Simulation summary

crystal, symmetry, system, measured, method, remark, result
Ti2LaNaO6, I-42m, -, -, DFT-r2SCAN, doubtful, hole mass (harmonic mean over directions) 1.942 m_e
Al4P2AsSb, Pmm2, -, -, DFT (LDA), -, formation energy -0.45 eV per atom
NiRb2Te2, Immm, sheared by +3% between the [100] and [010] axes, -, DFT (LDA), without LO-TO splitting, highest zone-center phonon 257 cm⁻¹
SnZnTeSe, R3m, -, -, SevenNet-0 (machine-learned potential), -, formation energy -0.45 eV per atom
BaPb3, R-3m, -1.5% biaxial strain in the (0001) plane, "unstrained BaPb3 (Mg3In type, R-3m): density 9.62 g/cm³ (single crystal, X-ray density, single-crystal X-ray diffraction); unstrained BaPb3 (R-3m): a = 7.291, c = 25.644 Å (diffraction)", DFT-r2SCAN, -, lattice constant a 7.283 Å; lattice constant c 26.33 Å; density 9.379 g/cm³; mean distance to the nearest neighbour 3.365 Å; shortest distance from Pb to its first shell of neighbours 3.154 Å; longest distance from Pb to its first shell of neighbours 4.129 Å
YAl3O6, Pm, -, -, MACE-MPA-0 (machine-learned potential), -, shear modulus (Hill average) 52.60 GPa; Young's modulus (Hill average) 137.6 GPa; Poisson's ratio (Hill average) 0.307; longitudinal speed of sound in a polycrystal 6.967 km/s; transverse speed of sound in a polycrystal 3.674 km/s; elastic Debye temperature 544.5 K
SbAlNP, R3m, fixed GaAlNP cell, -, DFT (LDA), -, calculated band gap 0.00 eV
Zr3HfBa4O12, Im-3m, (001)-plane biaxial strain: +2%, -, DFT (LDA), doubtful, hole mass (harmonic mean over directions) 1.176 m_e
Zn3MnSeTe3, Amm2, -, -, PET-OMat-S (machine-learned potential), -, formation energy -0.45 eV per atom
ordered Ga0.25Al0.75N, Cm, (001)-plane biaxial strain: -0.5%, -, DFT-PBEsol, -, lattice constant a 11.39 Å; lattice constant b 3.115 Å; lattice constant c 5.425 Å; density 4.040 g/cm³; mean distance to the nearest neighbour 1.893 Å; shortest distance from Al to its first shell of neighbours 1.881 Å
ordered FeSe0.5Te0.5, P-6m2, +3% axial strain in the [1-100] direction, -, DFT-r2SCAN, -, density of states within about 0.2 eV of the Fermi level 0.796 states/eV per atom; spin polarisation near the Fermi level -44.47 %; largest spin moment on one atom 2.464 μB
Ir2RuW, Pmm2, +2% axial strain in the [001] direction, -, DFT-PBEsol, -, "density of states within about 0.2 eV of the Fermi level 0.568 states/eV per atom; mean Fermi velocity 5.115 10⁵ m/s; energy relative to the unstrained cell 8.866 meV/atom; uniaxial stress, positive in tension 10.36 GPa"